## Sn₂GeSi (Pmm2), +1.5% (001) biaxial strain
r2SCAN+D3(BJ) results
remark: doubtful
density of states within about 0.2 eV of the Fermi energy: 0.036 states/eV per atom

## cuprite Cu₂O
PET-MAD-S 1.6 (machine-learned potential) results
remark: without LO-TO splitting
top zone-centre optical mode: 661 cm⁻¹
experiment: highest zone-centre phonon 605 cm⁻¹ (cuprite, single crystal, infrared reflectance with Kramers-Kronig transformation)

## Pt-Ag-Au compound PtAgAu₂ (P2/m)
DFT-PBEsol results
volume: 16 A^3/atom

## rubidium telluride Rb₂Te (P6₃/mmc)
DFT (LDA) results
volume: 38 A^3/atom

## MnSe (I-4m2), -2.4% biaxial strain in the (110) plane
SevenNet-0 (machine-learned potential) results
remark: doubtful
volume: 26 A^3/atom
experiment: unstrained MnSe (P63mc): volume 24.70 Å³/atom (diffraction)

## lanthanum yttrium aluminum oxide LaYAl₂O₆ (Imm2)
MACE-MPA-0+D3(BJ) (machine-learned potential) results
volume: 11 A^3/atom

## CoAuIn3 (P3m1)
MACE-MPA-0 (machine-learned potential) results
volume: 20 A^3/atom

## PHF2 (P212121), -0.75% biaxial strain in the (001) plane
PET-OMat-S+D3(BJ) (machine-learned potential) results
strain energy: 0.132 meV atom⁻¹
mean in-plane stress σ∥ (positive = tensile): -0.227 GPa

## Ta-Ag compound TaAg (P4/nmm), constrained to the ZrAg lattice
LAK results
density of states within about 0.2 eV of the Fermi energy: 0.749 states/eV per atom
Fermi velocity averaged over the Fermi surface: 4.255 10⁵ m/s

## BAlAsSb (Pmm2)
PET-MAD-S 1.6 (machine-learned potential) results
Debye temperature from elastic constants: 386.9 K

## K₃NaTe₂O₆ (P3̄), -1.2% (0001) biaxial strain
MACE-MPA-0 (machine-learned potential) results
strain energy: 1.375 meV atom⁻¹
mean in-plane stress σ∥ (positive = tensile): -0.978 GPa

## gallium carbide Ga₄C₃ (R3̄m)
DFT-r2SCAN results
remark: doubtful: it includes the strain energy of another functional's geometry
enthalpy of formation: 0.4 eV atom⁻¹

## zincblende GaAs (F4̄3m), under biaxial strain of +1.5% in the (110) plane, other dimensions fixed
PBEsol+D3(BJ) results
computed min. direct gap: 0.330 eV
experiment: unstrained GaAs (cubic, F-43m): band gap 1.4 eV (298 K)

## hafnium tin sulfide HfSnS₄ (I2₁2₁2₁)
DFT (LDA) results
computed band gap: 0.4 eV

## CrTiCO (Cm)
DFT-r2SCAN results
density of states within about 0.4 eV of the Fermi energy: 0.601 states/eV per atom

## scandium indium nitride Sc₅InN₆ (Cmmm)
DFT (LDA) results
remark: doubtful: the gap is so narrow that the bands may be inverted
effective mass of electrons: 0.26 m_e